Calculated properties

formula	symmetry	system	method	remark	result	lab value
monoclinic O7ScSi2Y	C2	Bi_Si defect, substitution level 1/6	r2SCAN+D3(BJ)-ATM	-	total spin moment per cell 1 μB; maximum local spin moment 0.348 μB	-
SiGe	I-4m2	P substituting for Si (next to 2 Ge and 2 Si), 1 in 15	LDA	-	substitution energy E_sub 0.35 eV	-
orthorhombic PdPtSi2	Pmn21	Ga_Si defect (site 1 of 2), substitution level 1/16	LDA	-	N(E) within ~0.4 eV of EF 0.250 states/eV per atom	-
Al2NP	P3m1	(11-20) surface, 5.2 Å film	r²SCAN	-	electron affinity χ 3.71 eV	-
orthorhombic AgBiK2	Cmcm	Ge_Bi defect, dopant: Ge, 25%	GGA-PBE	-	total spin moment per cell 1 μB; maximum local spin moment 0.225 μB	-
rhombohedral Al2GaInO6	R3	Pb_Al defect (site 2 of 2), substitution level 1/8	GGA-PBEsol	doubtful: it includes the strain energy of another functional's geometry	substitution energy E_sub 6.68 eV	-
orthorhombic MoSe8W3	Pmm2	-	PBE+D3(BJ)	-	length of lattice vector a 3.277 Å; b-axis length 12.76 Å; lattice constant c 5.677 Å	-
monoclinic Al13Os4	C2/m	Ga_Al defect (site 7 of 7), dopant: Ga, 3.85%	r²SCAN	-	length of lattice vector a 17.57 Å; b-axis length 4.210 Å; lattice constant c 7.796 Å; doped-site bond distance d_avg, averaged over the 12 nearest neighbours 2.745 Å; volume change per atom 0.046 %	-
hexagonal Cl6CsNi2Rb	P-6m2	-	PBE+U	doubtful	electron effective mass 4.72 m₀	-
(10-10)-oriented trigonal As2MoNb surface	P-3m1	11.5 Å thick	GGA-PBE	-	N(E) within ~0.2 eV of EF 0.583 states/eV per atom	-
stishovite (SiO2)	P42/mnm	(100) surface, 6.3 Å film	HSE06@PBE	-	electron affinity χ 3.48 eV	SiO2 (phase not stated): electron affinity = 0.9 eV
(111)-oriented Cu3Au-type Ir3Zr surface	-	4.6 Å thick	GGA-PBE	-	N(E) within ~0.2 eV of EF 0.750 states/eV per atom	-
γ-LiFeO2	I41/amd	(001) surface, 4.2 Å film	GGA-PBE	not the ground state	nearest-neighbor distance averaged over all atoms 2.021 Å; slab thickness between the outermost nuclei 2.310 Å; separation of the closest pair of atoms 2.020 Å	-
FeNiB2	Pmn21	(100) surface, 6.1 Å film	GGA-PBEsol	doubtful	work function Φ 5.17 eV	-
SnSi4GeN8	Pm	-	r²SCAN	-	theoretical density 4.233 g/cm3; nearest-neighbor distance averaged over all atoms 1.755 Å; length of lattice vector a 7.822 Å; b-axis length 3.010 Å; lattice constant c 7.945 Å; conventional unit cell angle β 119.3 degrees	-
In10AlGaTe12	-	sheet	LDA	doubtful	electron affinity χ 4.26 eV	-
orthorhombic PdPtSi2Ti2	Pmn21	-	MACE-MPA-0 (machine-learned potential)	-	compression modulus 178 GPa	-
monoclinic MoTe2	P21/m	ultrathin sheet, N = 2 layers	LDA	-	work function Φ 4.69 eV	MoTe2 (1T' (monoclinic), P21/m): work function = 4.5 eV (film, UPS)
rhombohedral STe2Zr3	R32	-	PET-MAD-S 1.6 (machine-learned potential)	-	compression modulus 104 GPa	-
defect chalcopyrite Al2CdSe4	-	Cd_i[0] defect, pure-element reservoirs, 35-atom supercell	r²SCAN	-	E_f 3.37 eV	-
TiSn2S6	C2/m	-	r2SCAN+D3(BJ)	-	electron effective mass 1.13 m₀	-
chalcopyrite CuGaS2	-	Pb_Cu defect, substitution level 1/8	GGA-PBEsol	-	length of lattice vector a 5.381 Å; lattice constant c 10.68 Å; doped-site bond distance d_avg, averaged over the 4 nearest neighbours 2.738 Å; volume change per atom 5.803 %	-
trigonal Ga3InSe2Te2	P3m1	Pb_Ga defect (next to 1 Ga and 3 Te), substitution level 1/12	PBE+D3(BJ)	-	substitution energy E_sub 1.36 eV	-
Zn2SSe	P-4m2	under +3% of biaxial strain in the (001) plane	GGA-PBEsol	-	computed maximum bandgap in the neighbourhood of the Fermi energy 1.180 eV; computed HOMO-LUMO energy gap ΔEHL 1.180 eV	-
monoclinic Pt2SSe3	P2/m	-	PBE+D3(BJ)	-	V/N 19.2 Å³/atom	-
(001)-oriented orthorhombic CrSi6Ti2 surface	C222	19.3 Å thick	PET-OMat-S (machine-learned potential)	-	surface energy per unit area 1.65 J/m^2	-
rhombohedral Sb2Te3	R-3m	neutral Te vacancy (6-fold site), 35-atom cell	optB88-vdW	-	computed HOMO-LUMO energy gap ΔEHL 0.000 eV	-
ScHfSi	P63/mmc	(10-10) surface, 12.1 Å film	GGA-PBEsol	-	surface energy per unit area 1.76 J/m^2	-
(001)-oriented cubic GaS8W4 surface	F-43m	4.9 Å thick	GGA-PBE	-	N(E) within ~0.2 eV of EF 0.403 states/eV per atom	-
(110)-oriented xenotime-type LuO4P surface	-	9.6 Å thick	HSE06@PBE	-	electron affinity χ 2.35 eV	-
(11-20)-oriented wurtzite SZn surface	-	7.7 Å thick	PBE+D3(BJ)	-	electron affinity χ 3.60 eV	SZn (zincblende, F-43m): electron affinity = 3.9 eV
zinc-blende GaBi	F-43m	(110) surface, 6.7 Å film	LDA	doubtful: it includes the strain energy of another functional's geometry	surface energy per unit area 0.53 J/m^2	-